Calculated properties

Formula & Symmetry & System & Functional & Mean atomic volume [Å³/atom] & expt. \\
\hline
Ag₂Na & Fd3̄m & (001) plane strained biaxially by +0.5% & DFT-PBEsol & 20.3 & unstrained Ag2Na (Fd-3m): volume = 20.72 Å³/atom (diffraction) \\
cubic perovskite H₃KMg & - & ε_[111] = -1.5%, uniaxial & PET-MAD-S 1.6 (machine-learned potential) & 12.5 & unstrained H3KMg (Pm-3m): volume = 13.04 Å³/atom (diffraction) \\